r2SCAN predicts that Ca6Cd2N (space group Fm-3m, cubic) ((111) biaxial strain, ε = +0.5%) has a lattice parameter along the a axis of 10.12 Å, a ρ_calc of 3.068 g cm⁻³, a mean nearest-neighbor separation of 2.664 Å, a distance from calcium to the closest atom in its first coordination shell of 2.405 Å, a maximum distance from Ca to its first-shell neighbors of 2.405 Å and an out-of-plane strain normal to (111) of -0.251 %. PBEsol predicts that CsAuMnTe2 (space group Cmme, orthorhombic) (FM configuration) has a lattice parameter along the a axis of 6.570 Å, a unit-cell parameter b of 14.89 Å, a lattice parameter c of 6.766 Å, a ρ_calc of 6.424 g cm⁻³ and a mean nearest-neighbor separation of 2.874 Å. r2SCAN predicts that orthorhombic AgCNS ((001) biaxial strain, ε = +1%) has a lattice parameter along the a axis of 7.009 Å, a unit-cell parameter b of 11.36 Å, a lattice parameter c of 4.047 Å, a ρ_calc of 3.420 g cm⁻³, a mean nearest-neighbor separation of 1.541 Å and a distance from sulfur to the closest atom in its first coordination shell of 1.645 Å. In the lab, AgCNS (Pnnm) shows a = 7.043, b = 11.219, c = 4.083 Å (diffraction, on the paper's own axes). In the lab, unstrained AgCNS (C2/c) shows a density of 3.746 g/cm³. r2SCAN gives Zr4GaSi (space group I422, tetragonal) (under an applied pressure of 3 GPa) a lattice parameter along the a axis of 6.605 Å, a lattice parameter c of 5.339 Å, a ρ_calc of 6.597 g cm⁻³, a mean nearest-neighbor separation of 2.778 Å, a distance from silicon to the closest atom in its first coordination shell of 2.670 Å and a maximum distance from Si to its first-shell neighbors of 2.832 Å. r²SCAN+D3(BJ) gives HfZr2S3Se3 (space group Cm, monoclinic) ((001) biaxial strain, ε = +1.6%) a lattice parameter along the a axis of 19.59 Å, a unit-cell parameter b of 3.775 Å, a lattice parameter c of 5.972 Å, a ρ_calc of 5.220 g cm⁻³, a mean nearest-neighbor separation of 2.601 Å and a distance from zirconium to the closest atom in its first coordination shell of 2.572 Å. PBEsol gives CoPtAl2 (space group P21) (+0.75% uniaxial strain along [100]) a lattice parameter along the a axis of 4.750 Å, a unit-cell parameter b of 4.738 Å, a lattice parameter c of 4.714 Å, a ρ_calc of 9.642 g cm⁻³, a mean nearest-neighbor separation of 2.432 Å and a distance from cobalt to the closest atom in its first coordination shell of 2.410 Å. r2SCAN predicts that A15 Mo3Ge (space group Pm-3n) (at 1.5 GPa) has a lattice parameter along the a axis of 4.931 Å, a ρ_calc of 9.986 g cm⁻³, a mean nearest-neighbor separation of 2.538 Å, a distance from germanium to the closest atom in its first coordination shell of 2.756 Å, a maximum distance from Ge to its first-shell neighbors of 2.756 Å and a volumetric change of -0.584 %. As measured, Mo3Ge (cubic, Pm-3n) at ambient pressure has a density of 9.7 g/cm³. As measured, Mo3Ge (β-W type, Pm-3n) at ambient pressure has a = 4.932 Å. r2SCAN gives CdZn3O4 (space group R-3m, rhombohedral) a lattice parameter along the a axis of 3.094 Å, a lattice parameter c of 30.64 Å, a ρ_calc of 7.305 g cm⁻³, a mean nearest-neighbor separation of 2.172 Å, a distance from cadmium to the closest atom in its first coordination shell of 2.330 Å and a maximum distance from Cd to its first-shell neighbors of 2.330 Å.